Compound	Symmetry	System	Method	Volume [Å^3/atom]	observed
NaCuTe	C2/m	-	r2SCAN+rVV10	22.1	NaCuTe (P4/nmm): volume 22.73 Å³/atom (diffraction)
Al2CuLiSe4	I-4	-	r2SCAN+rVV10	22.0	-
zinc tetracyanoplatinate (ZnPt(CN)4)	P4/nmm	-	DFT (r2SCAN)	17.9	-
BaCrTeO6	Cc	-	r2SCAN+U	14.8	-
SnBaK2Te4	I-42m	-	DFT (r2SCAN)	38.2	-
elpasolite YNaRb2F6	Fm-3m	-	r2SCAN+rVV10	16.8	volume 17.59 Å³/atom (diffraction)
mercury(II) bromide (HgBr2)	C2/m	-	r2SCAN+rVV10	31.6	HgBr2 (Cmc21): volume 32.73 Å³/atom (diffraction)
RaTlO2Br	P4mm	-	r2SCAN+rVV10	24.8	-
AlSr2SbO6	P63mc	-	DFT (r2SCAN)	12.6	-
SnInRuMg	P42nm	spin-paired calculation	DFT (r2SCAN)	21.5	-
Mg2NiH6	I4/mmm	-	DFT (r2SCAN)	7.2	-
K2S3O10	C2	-	DFT (PBE)	19.7	-
Pb3Zr4YSe	Cmcm	-	DFT (r2SCAN)	23.2	-
zinc-blende GaSb	F-43m	-	r2SCAN+rVV10	28.4	-
Cr16Co4O39	Pmm2	-	r2SCAN+U	9.5	-
Cu3Si2O7	P-3m1	-	r2SCAN+D4	13.8	-